{"compound": "Ni6SiSb", "space_group": "No. 123", "method": "r²SCAN", "electron-phonon resistivity at 300 K [uOhm cm]": 22.5}
{"compound": "YSc2ZrN4", "space_group": "No. 160", "method": "GGA-PBEsol", "electron-phonon resistivity at 300 K [uOhm cm]": 19.0}
{"compound": "LiAu2Al2", "space_group": "No. 164", "method": "GGA-PBEsol", "electron-phonon resistivity at 300 K [uOhm cm]": 7.9}
{"compound": "BaAg2Ge2", "space_group": "No. 139", "method": "GGA-PBEsol", "electron-phonon resistivity at 300 K [uOhm cm]": 15.0}
{"compound": "ZnAl", "space_group": "No. 194", "method": "r²SCAN", "electron-phonon resistivity at 300 K [uOhm cm]": 6.5}
{"compound": "Sc3TlN", "space_group": "No. 221", "method": "GGA-PBEsol", "electron-phonon resistivity at 300 K [uOhm cm]": 20.3}
{"compound": "Zr2CS MAX phase", "space_group": "P63/mmc", "method": "r²SCAN", "electron-phonon resistivity at 300 K [uOhm cm]": 16.1, "measured": "resistivity = 176 μΩ cm (211 MAX phase, hexagonal, ceramic, 99.2% dense, 293.15 K, four-probe)"}
{"compound": "CoPdO2 delafossite", "method": "GGA-PBEsol", "electron-phonon resistivity at 300 K [uOhm cm]": 4.5, "measured": "resistivity = 2.6 μΩ cm (delafossite, in the basal plane, 300 K, transport)"}
{"compound": "Ti2CSb", "space_group": "No. 194", "method": "r²SCAN", "electron-phonon resistivity at 300 K [uOhm cm]": 27.1}
{"compound": "Nb4AlGeC2", "space_group": "No. 187", "method": "r²SCAN", "electron-phonon resistivity at 300 K [uOhm cm]": 20.4}
{"compound": "Li2YIn", "space_group": "No. 225", "method": "r²SCAN", "electron-phonon resistivity at 300 K [uOhm cm]": 48.9}
{"compound": "Ni2AlSi", "space_group": "No. 194", "method": "r²SCAN", "electron-phonon resistivity at 300 K [uOhm cm]": 5.8}
{"compound": "CaThB4C4", "space_group": "No. 83", "method": "r²SCAN", "electron-phonon resistivity at 300 K [uOhm cm]": 42.5}
{"compound": "Hf2S", "space_group": "P63/mmc", "method": "GGA-PBEsol", "electron-phonon resistivity at 300 K [uOhm cm]": 42.3}
{"compound": "anti-NiAs-type NbN", "method": "GGA-PBEsol", "electron-phonon resistivity at 300 K [uOhm cm]": 14.6, "measured": "NbN (phase not stated): resistivity = 78 μΩ cm"}
{"compound": "NiZnAs", "space_group": "No. 216", "method": "GGA-PBEsol", "electron-phonon resistivity at 300 K [uOhm cm]": 13.2}
{"compound": "LaTcSi", "space_group": "P4/nmm", "method": "GGA-PBEsol", "electron-phonon resistivity at 300 K [uOhm cm]": 72.6}
{"compound": "orthorhombic RhSi", "method": "GGA-PBEsol", "electron-phonon resistivity at 300 K [uOhm cm]": 57.0, "measured": "RhSi (orthorhombic B31 (MnP type), Pnma): resistivity = 109.2 μΩ cm (film, 300 K, van der Pauw transport)"}
{"compound": "BaIn2Al2", "space_group": "No. 139", "method": "GGA-PBEsol", "electron-phonon resistivity at 300 K [uOhm cm]": 17.4}
{"compound": "LuNiSi3", "space_group": "Cmmm", "method": "r²SCAN", "electron-phonon resistivity at 300 K [uOhm cm]": 24.2}
{"compound": "Pt2CdZn", "space_group": "No. 47", "method": "GGA-PBEsol", "electron-phonon resistivity at 300 K [uOhm cm]": 3.7}
{"compound": "LuMgIn2", "space_group": "No. 123", "method": "r²SCAN", "electron-phonon resistivity at 300 K [uOhm cm]": 8.8}
{"compound": "Cu3Se2S", "space_group": "Amm2", "method": "GGA-PBEsol", "electron-phonon resistivity at 300 K [uOhm cm]": 28.4}
{"compound": "ScVC2", "space_group": "No. 187", "method": "GGA-PBEsol", "electron-phonon resistivity at 300 K [uOhm cm]": 14.3}